C7 Nb2 Ta5 [R-3m, No. 166]
functional: GGA-PBEsol
formation enthalpy: -0.67 eV per atom

Mg1 N2 V1 [R-3m, No. 166]
functional: mBEEF
electronic density of states near the Fermi level (within about 0.2 eV): 0.188 states/eV per atom
⟨vF⟩: 1.951 10⁵ m/s
spin polarization ratio near the Fermi energy: 83.81 %
max. atomic spin moment ms: 1.101 μ_B

Al2 Ga1 V5 [I4/mmm, No. 139], (100)-oriented surface, 9.1 Å thick film
functional: r²SCAN
mean nearest-neighbour (NN) spacing: 2.557 Å
slab thickness between the outermost nuclei: 7.651 Å
shortest nearest-neighbor distance: 2.476 Å

Hf2S2SeTe [Pm], sheet, 1 layer
functional: PET-OMat-S+D3(BJ) (machine-learned potential)
formation enthalpy: -1.28 eV per atom

Heusler MnCo2Si, Cr at the Co position, site fraction 1/16
functional: GGA-PBEsol
remark: doubtful
electronic density of states near the Fermi level (within about 0.4 eV): 0.390 states/eV per atom
spin polarization ratio near the Fermi energy: 54.78 %
net μ_spin per cell: 37 μ_B
max. atomic spin moment ms: 2.951 μ_B

Ag4 Al1 Sc5 [P4/mmm, No. 123], (110)-oriented surface, 7.2 Å thick film
functional: DFT-LDA
electronic density of states near the Fermi level (within about 0.2 eV): 1.185 states/eV per atom

Hf2Zr3Rh3 [Immm], (100) surface, 8.5 Å film
functional: HSEsol
WF: 3.86 eV

Al1 Lu2 O6 Sc1 [C2/m, No. 12], Y at the Sc position, site fraction 1/4
functional: DSH
theoretical widest band gap in the vicinity of the Fermi level: 6.599 eV
theoretical E_LUMO − E_HOMO: 6.599 eV

F8 Si1 Zn2 [C2/m, No. 12], (010)-oriented surface, 9.7 Å thick film
functional: HISS
theoretical minimum direct band gap: 7.281 eV

wurtzite beryllia [P6_3mc, No. 186], Ru at the Be position, 25% Ru substitution
functional: DD-r2SCANH
remark: doubtful
theoretical widest band gap in the vicinity of the Fermi level: 3.006 eV
observed: undoped BeO (wurtzite, P63mc): band gap 10.6 eV

Ge5 Ni1 Pt4 Ti5 [Cm, No. 8], neutral interstitial O atom, supercell of 45 atoms
functional: HSE
theoretical widest band gap in the vicinity of the Fermi level: 0.994 eV
theoretical E_LUMO − E_HOMO: 0.994 eV

Ag1 Au1 [Pmma, No. 51], (001)-oriented surface, 20.0 Å thick film
functional: OFR2
remark: doubtful: it includes the strain energy of another functional's geometry
specific surface energy: 0.97 J/m^2